DFT results

PbCaBa (Pnma, #62), external pressure of 2 GPa | HSE06 | calculated minimum direct band gap 0.653 eV
NbCuO$_3$ (R$\bar{3}$, #148) | r²SCAN | calculated minimum direct band gap 1.309 eV; vs lab value: NbCuO3 (C2/m): smallest direct gap 2.09 eV (powder, diffuse reflectance)
CH$_4$N$_2$Se (P4/nmm, #129), external pressure of 2 GPa | M08-SO | calculated minimum direct band gap 6.956 eV
AlCuSiTe$_4$ (I$\bar{4}$, #82), (001) in-plane biaxial strain of -3% | GLLB-SC | calculated minimum direct band gap 2.268 eV
PbMg$_2$O$_4$ (C2/m, #12) | PBEsol | calculated minimum direct band gap 1.508 eV
AlScN$_2$ (R$\bar{3}$m, #166) | HSE06 | calculated minimum direct band gap 3.881 eV
BiInSnTe$_4$, sheet, +1% uniaxial strain along the shortest lattice vector | GW (G0W0@PBE) | calculated minimum direct band gap 1.028 eV
Al$_3$B$_3$P$_4$As$_2$ (P3m1, #156) | HSE06 | calculated minimum direct band gap 1.440 eV | m$_h$* (harmonic average over directions) 0.344 m_e | arithmetic mean of the Voigt and Reuss shear moduli 71.99 GPa | Hill-averaged Young's modulus 176.4 GPa | elastic tensor component C$_{11}$ 199.6 GPa | elastic tensor component C$_{12}$ 47.94 GPa
LaLuCl2Br4 (C2) | rev-vdW-DF2 | calculated minimum direct band gap 3.669 eV
CuLu$_3$SiSe$_7$ (P6$_3$, #173) | PBE0 | calculated minimum direct band gap 3.297 eV
Ba3CaPb2O8 (P-3m1) | HSE06 | calculated minimum direct band gap 3.398 eV
Cu$_2$K$_2$STe (Amm2, #38), at the lattice parameters of Rb$_2$Cu$_2$STe | HSE06 | calculated minimum direct band gap 2.516 eV
TlKCl$_4$ (I4$_1$/a, #88) | r2SCAN-L | calculated minimum direct band gap 2.666 eV
Al$_2$Se$_3$ (Imm2, #44) | HSE06 | calculated minimum direct band gap 2.510 eV | m$_h$* (harmonic average over directions) 0.877 m_e; vs lab value: Al2Se3 (wurtzite, P63mc): band gap 3.1 eV (298 K)
RhAgCs$_2$F$_6$ (Fm$\bar{3}$m, #225) | LAK | calculated minimum direct band gap 2.124 eV
Ga$_2$MgO$_4$ (Pnma, #62), +1.12% [100]/[010] shear strain | HSE06 | calculated minimum direct band gap 4.930 eV